Calculated properties

compound	symmetry	system	experimental value	functional	remark	result
Ag2Cd	I4/mmm	-	-	PET-OMAD-S (machine-learned potential)	without LO-TO splitting	highest Γ-point phonon frequency 138 1/cm
tetragonal Ta<sub>2</sub>O<sub>5</sub>	I4/mmm	at 20 gigapascals	Ta2O5 (phase not stated): band gap 4.0 eV (n-type)	HSE06@PBE	-	calculated bandgap 3.45 eV
Cd5Ga3	Pmmm	+3% biaxial strain in the (010) plane	-	PBEsol	doubtful	strain energy per atom 8.392 meV atom⁻¹
trigonal CdZnSSe	P3m1	-	-	PBEsol	-	formation energy from the elements -0.63 eV/atom
ZnSe	P4/nmm	-	-	LDA	doubtful: it includes the strain energy of another functional's geometry	E − E<sub>ZB</sub> 180.6 meV atom⁻¹
tetragonal PbCd<sub>2</sub>F<sub>6</sub>	I4/mmm	-	-	PBEsol	-	conduction-band effective mass 0.43 m_e
trigonal Ru<sub>2</sub>Rh<sub>3</sub>Co<sub>3</sub>	P3m1	+3% equibiaxial strain in (0001)	-	PBEsol	-	density of states within about 0.2 eV of the Fermi energy 1.289 states/eV per atom; spin polarization near the Fermi level -23.99 %; maximum atom-resolved spin moment 1.863 μB; mean in-plane stress σ<sub>∥</sub> (positive = tensile) 14.28 GPa
rhombohedral In<sub>2</sub>GaAl<sub>2</sub>N<sub>5</sub>	R3m	-	-	PET-OMAD-S+D3(BJ) (machine-learned potential)	-	C<sub>44</sub> 61.80 GPa
tetragonal Ba<sub>2</sub>ZrTiO<sub>6</sub>	P4mm	-3.6% equibiaxial strain in (001)	-	MACE-MPA-0+D3(BJ) (machine-learned potential)	-	strain energy per atom 30.54 meV atom⁻¹; mean in-plane stress σ<sub>∥</sub> (positive = tensile) -7.970 GPa
Mn6ZnGeC2	P4/mmm	-	-	LAK	doubtful: it includes the strain energy of another functional's geometry	formation energy from the elements 0.34 eV/atom
rhombohedral La<sub>2</sub>LuInO<sub>6</sub>	R3	-	-	MACE-MPA-0 (machine-learned potential)	-	formation energy from the elements -3.13 eV/atom
cubic Co<sub>2</sub>RuSi	Fm-3m	-	-	LDA	doubtful	lowest optical phonon frequency at Γ (imaginary shown as negative) 78.40 1/cm
hexagonal BaSrMn<sub>2</sub>O<sub>6</sub>	P-6m2	uniaxially strained by -1.2% along [1-100]	-	LDA+U	not the ground state	maximum atom-resolved spin moment 2.997 μB
hexagonal WSi<sub>2</sub>	P6/mmm	-	WSi2 (MoSi2-type, C11b, I4/mmm): formation enthalpy -92 kJ/mol, or -0.318 eV/atom (298 K)	r2SCAN	doubtful: it includes the strain energy of another functional's geometry	formation energy from the elements 0.43 eV/atom
orthorhombic Cd<sub>3</sub>PbS<sub>4</sub>	Amm2	-	-	PBEsol	-	calculated bandgap 0.52 eV
orthorhombic CdCu<sub>3</sub>S<sub>4</sub>	Amm2	-	-	PBEsol	-	calculated bandgap 0.00 eV
NaLaZr2O6	Imm2	-	-	MACE-MPA-0+D3(BJ) (machine-learned potential)	-	average volume per atom 13.6 Å³ per atom
Cd3SnS2Te2	P4/mmm	at 0.5 GPa	-	r2SCAN	-	density of states within about 0.2 eV of the Fermi energy 0.137 states/eV per atom
SnGe3O8	P2	+1% uniaxial strain along [001]	-	PET-OMat-S (machine-learned potential)	-	average volume per atom 10.3 Å³ per atom
HfS2	-	sheet, +3% uniaxial strain in its plane, at right angles to a shortest lattice vector	-	PBE	-	ionization potential 6.45 eV
tetragonal CaTiO<sub>3</sub>	P4mm	with the lattice vectors of SrTiO<sub>3</sub>	-	PBEsol	without LO-TO splitting	highest Γ-point phonon frequency 634 1/cm
trigonal MgNiO<sub>2</sub>	P3m1	-	-	mBJ	-	magnetization M 0.50 Bohr magnetons per atom
rhombohedral CrBr<sub>3</sub>	R-3	-	ordered moment 2.83 μB (rhombohedral BiI3 type, for Cr, polarized neutron diffraction)	r²SCAN+rVV10	-	maximum atom-resolved spin moment 2.846 μB
rhombohedral W<sub>3</sub>Re	R-3m	with the lattice vectors of W<sub>3</sub>Mn	-	r2SCAN	-	density of states within about 0.2 eV of the Fermi energy 0.602 states/eV per atom; average Fermi velocity 7.548 10⁵ m/s
Cr3Si-type Nb<sub>3</sub>Si	-	at 6 gigapascals	Nb3Si (Pm-3n) at ambient pressure: band gap 0 eV (a metal, no gap)	r2SCAN	-	calculated bandgap 0.00 eV
trigonal Sc<sub>2</sub>Ge<sub>2</sub>Te<sub>5</sub>	P-3m1	P-3m1 site ordering, fraction of unlike pairs = 43%	-	LDA	doubtful	density of states within about 0.4 eV of the Fermi energy 0.195 states/eV per atom
orthorhombic Ti<sub>4</sub>VCN<sub>4</sub>	Immm	-1% equibiaxial strain in (001)	-	PBEsol	-	density of states within about 0.2 eV of the Fermi energy 0.432 states/eV per atom; strain energy per atom 3.844 meV atom⁻¹; mean in-plane stress σ<sub>∥</sub> (positive = tensile) -6.638 GPa
TiSiC2	P3m1	-	-	PBE	-	lowest optical phonon frequency at Γ (imaginary shown as negative) 196.9 1/cm
tetragonal RuAl	P4/mmm	with the lattice vectors of RuNi	-	PW91	-	density of states within about 0.2 eV of the Fermi energy 0.934 states/eV per atom; average Fermi velocity 5.347 10⁵ m/s
SnSb<sub>2</sub>Te<sub>4</sub>	-	ultrathin sheet, both in-plane lattice constants changed by +3%	-	PBE	-	conduction-band effective mass 0.10 m_e
cubic Sc<sub>2</sub>O<sub>3</sub>	-	-	volume 11.92 Å³/atom (diffraction)	PET-OMAD-S (machine-learned potential)	-	average volume per atom 11.7 Å³ per atom
orthorhombic ZrRuP	-	uniaxially strained by -1% along [001]	-	r2SCAN	-	density of states within about 0.4 eV of the Fermi energy 0.503 states/eV per atom; strain energy per atom 1.333 meV atom⁻¹; uniaxial stress (+ tensile, − compressive) -2.925 GPa